{"formula": "HfSiC2", "sg": "P6_3mc", "xc": "MACE-MPA-0 (machine-learned potential)", "remark": "doubtful: it relaxed to a cell whose proportions differ from the given one's by over 8%", "bulk modulus [GPa]": 154}
{"formula": "Li2ZrN2 (lithium zirconium nitride)", "sg": "P-3m1", "case": "+1.5% [11-20] uniaxial strain", "xc": "LDA", "calculated bandgap energy [eV]": 1.68}
{"formula": "SbGaAs2", "sg": "P-4m2", "xc": "LDA", "mean density of states in a window of roughly ±0.2 eV centred on E_F [states/eV per atom]": 0.478, "average Fermi velocity [10⁵ m/s]": 5.175}
{"formula": "potassium lanthanum silicide (KLaSi4)", "sg": "Pmmm", "case": "(100) in-plane biaxial strain of +3%, no out-of-plane cell relaxation", "xc": "MACE-MPA-0 (machine-learned potential)", "energy relative to the unstrained structure [meV atom⁻¹]": 12.14, "half-trace of the in-plane stress tensor (compression negative) [GPa]": 2.490}
{"formula": "ordered Hf0.5Zr0.5O2", "sg": "Pc", "case": "(100) biaxial strain, ε = +2%", "xc": "PBEsol", "volume per atom [A^3/atom]": 11.8}
{"formula": "TiSn3S4Te4", "sg": "R3m", "case": "(0001) biaxial strain, ε = -0.8%", "xc": "PET-OMat-S (machine-learned potential)", "volume per atom [A^3/atom]": 28.6}
{"formula": "Sc3La", "sg": "Fm-3m", "xc": "vdW-DF-cx", "bulk modulus [GPa]": 51}
{"formula": "NdFeO3 (neodymium ferrite)", "sg": "Pm-3m", "case": "at 15 GPa", "xc": "PBEsol", "remark": "not the ground state", "volume per atom [A^3/atom]": 10.0, "experiment": "NdFeO3 (Pnma) at ambient pressure: volume 11.82 Å³/atom (293 K, diffraction)"}
{"formula": "lithium tantalum oxide (Li7TaO6)", "sg": "R3", "case": "+3% [0001] uniaxial strain", "xc": "PET-MAD-S 1.6 (machine-learned potential)", "energy relative to the unstrained structure [meV atom⁻¹]": 3.790, "σ (uniaxial, tension positive) [GPa]": 4.401}
{"formula": "WSSe", "case": "two-dimensional crystal", "xc": "PBEsol", "remark": "doubtful", "CBM depth below vacuum [eV]": 3.29}
{"formula": "MgLaAlO4", "sg": "I4mm", "xc": "SCAN", "calculated minimum direct band gap [eV]": 3.480}
{"formula": "AlBN2", "sg": "P3m1", "case": "(0001) in-plane biaxial strain of -2.4%, no out-of-plane cell relaxation", "xc": "PBEsol", "mean nearest-neighbour distance [Å]": 1.622, "shortest Al–X distance (X in the first shell) [Å]": 1.777, "first-shell Al bond distance (max.) [Å]": 1.876}